Computed values

| crystal | symmetry | case | theory | remark | volume [Å³/atom] | measured |
|---|---|---|---|---|---|---|
| MnTe | Fm3̄m, #225 | +1.5% (111) biaxial strain | DFT-PBE | not the ground state | 25.4 | unstrained MnTe (P63/mmc): volume = 24.89 Å³/atom (diffraction) |
| InGaCuO₄ | R3m, #160 | uniaxially strained by +1.5% along [112̄0] | PET-OMat-S (machine-learned potential) | - | 12.0 | - |
| NaBO2 | P21/c | - | SevenNet-0 (machine-learned potential) | - | 13.6 | NaBO2 (R-3c): volume = 11.08 Å³/atom (diffraction) |
| CsGaF₄ | I4̄m2, #119 | - | revPBE | - | 23.8 | - |
| TiTaGe₄ | F222, #22 | - | DFT-PBEsol | - | 15.7 | - |
| In₅GaN₆ | P4̄m2, #115 | - | DFT-r2SCAN | - | 14.9 | - |
| Cd₂SeTe | P3m1, #156 | uniaxially strained by -2% along [11̄00] | AM05 | - | 31.4 | - |
| TaNb₅As₆ | P6̄m2, #187 | - | DFT-r2SCAN | - | 17.6 | - |
| TiSi₂C₃ | P3m1, #156 | -3% (0001) biaxial strain | DFT-PBEsol | - | 10.7 | - |
| Ge6SSe2Te3 | C2/m | at 6 GPa | DFT-PBEsol | - | 21.2 | - |
| Al4SbAs3 | Amm2 | - | DFT-r2SCAN | - | 24.5 | - |
| GeHf₂N₄ | P2₁/m, #11 | - | DFT (LDA) | - | 14.2 | - |
| AlGa | P4/mmm, #123 | P = 2 GPa | DFT (LDA) | - | 15.8 | - |
| CsAg₃O₂ | P3̄m1, #164 | -0.8% (0001) biaxial strain | DFT-PBE | - | 27.5 | - |
| ScYAl2N4 | P2/m | -3% biaxial strain in the (010) plane | SevenNet-0+D3(BJ) (machine-learned potential) | - | 10.3 | - |
| CdZnSeTe | R3m, #160 | -1.2% (101̄0) biaxial strain | PET-OMat-S (machine-learned potential) | - | 29.3 | - |